Simulation summary

When In₂ZnP₂Cl₂ (R3m) is calculated with rVV10, the DOS within ~0.4 eV of E_F is 0.354 states/eV per atom. We ran r2SCAN on CeZnCuO4 (I4mm) and found that its atomic volume is 12.0 Å3/atom. When rocksalt HfC (Fm3̄m) is calculated with PBE (remark: without LO-TO splitting), the top zone-centre optical mode is 422 cm⁻¹. In the lab, NiSi (Pnma) shows a highest zone-centre phonon of 398 cm⁻¹ (film, Raman scattering at room temperature). When B31 NiSi (+2.4% uniaxial strain along [001]) is calculated with CHGNet 0.3.0 (machine-learned potential) (remark: doubtful: it relaxed to a cell whose proportions differ from the given one's by over 8%; without LO-TO splitting), the top zone-centre optical mode is 268 cm⁻¹.